Simulation summary

At the DFT (PBEsol) level, GeSi3O8 (space group C2/m) (-0.8% biaxial strain in the (001) plane) shows a unit-cell parameter a of 8.424 Å, a lattice parameter b of 5.424 Å, a c-axis lattice parameter of 4.294 Å, a ρ of 4.823 g/cm3, an average distance from each atom to its closest neighbor of 1.770 Å and a distance from oxygen to the closest atom in its first coordination shell of 1.755 Å.

At the DFT (PBE) level, Ba2ZrPbO6 (space group P4/mmm) shows a volume per atom of 15.7 Å^3/atom.

At the MACE-MPA-0+D3(BJ) (machine-learned potential) level, tetragonal hafnium oxide (-1.2% uniaxial strain along [001]) shows a volume per atom of 10.9 Å^3/atom. In experiments on unstrained HfO2 (P21/c), the volume is 11.53 Å³/atom (diffraction).

According to DFT (PBEsol), a 2D sheet of InGaSSe (+1% biaxial strain in its plane) has a harmonic mean of the directional hole effective masses of 0.283 mₑ, a ΔE vs. the undeformed cell of 1.346 meV/atom and an average in-plane stress (tensile positive) of 0.799 N/m.

At the DFT (PBEsol) level, PtCoNi2Si4 (space group Pm) (-0.8% uniaxial strain along [010]) shows a unit-cell parameter a of 5.219 Å, a lattice parameter b of 3.331 Å, a c-axis lattice parameter of 5.738 Å, a ρ of 8.051 g/cm3, an average distance from each atom to its closest neighbor of 2.287 Å and a distance from silicon to the closest atom in its first coordination shell of 2.226 Å.

According to r2SCAN meta-GGA, ScAlN2 (space group P3m1) has a calculated direct band gap of 3.497 eV.

At the r2SCAN meta-GGA level, Ga5AlSb6 (space group P3m1) shows a unit-cell parameter a of 4.347 Å, a c-axis lattice parameter of 21.23 Å, a ρ of 5.286 g/cm3, an average distance from each atom to its closest neighbor of 2.656 Å, a distance from antimony to the closest atom in its first coordination shell of 2.650 Å and a maximum distance from Sb to its first-shell neighbors of 2.674 Å.

At the DFT (PBEsol) level, Ti2NbWCo8 (space group Pmm2) (-1% biaxial strain in the (010) plane) shows a unit-cell parameter a of 4.596 Å, a lattice parameter b of 4.676 Å, a c-axis lattice parameter of 6.505 Å, a ρ of 10.02 g/cm3, an average distance from each atom to its closest neighbor of 2.419 Å and a distance from tungsten to the closest atom in its first coordination shell of 2.649 Å.